Computed values

According to PET-OMat-S (machine-learned potential), ordered CdS0.6Se0.4 (space group Immm) ([001]–[100] shear strain: +1.5%) has a ΔE vs. the undeformed cell of 0.551 meV per atom and a shear component of the stress tensor of 0.523 GPa.

According to PBEsol, Ta3Co5 (space group Cmmm) (-2.4% uniaxial deformation along [010]) has a cell volume per atom of 13 Å^3/atom.

According to MACE-MPA-0 (machine-learned potential), AuAlO2 (space group I-42d) has a lowest zone-center optical phonon frequency (negative if imaginary) of -116.4 1/cm.

At the r2SCAN level, HgZn3S4 (space group Amm2) (Ima2 order) shows a formation energy per atom of -0.8 eV/atom.

At the PET-OMat-S (machine-learned potential) level, HfTiMoPd (space group P4mm) (+3.6% equibiaxial strain in (001)) shows a ΔE vs. the undeformed cell of 33.23 meV per atom and a ⟨σ∥⟩ (tension positive) of 8.316 GPa.

At the r2SCAN level, YGaN2 (space group R-3m) shows a lowest zone-center optical phonon frequency (negative if imaginary) of 72.54 1/cm.

According to PBEsol, TaReGe (space group P-62m) (constrained to the TaCrGe lattice) has a mean nearest-neighbour distance of 2.500 angstrom and a Re-site bond length averaged over the 4 nearest neighbours of 2.456 angstrom.

At the r2SCAN level, FeAl2B2 (space group P4/mbm) shows a net spin moment of 0.1 μB per atom.

According to MACE-MPA-0 (machine-learned potential), Rh21B6Sn2 (space group Fm-3m) (remark: without LO-TO splitting) has a highest phonon wavenumber at q = 0 (without LO–TO splitting) of 356 1/cm.

According to bond-order (force field), zinc telluride (space group P6422) (P = 4 GPa) (remark: doubtful: it relaxed to a cell whose proportions differ from the given one's by over 8%) has a cell volume per atom of 23 Å^3/atom. In experiments on ZnTe (F-43m) at ambient pressure, the volume is 28.22 Å³/atom (diffraction).

According to LDA, Sc4Ru2NiGa (space group R-3m) has a theoretical band gap of 0.0 eV.

According to HSE06, InGa3As3P (space group R3m) has a theoretical band gap of 1.2 eV.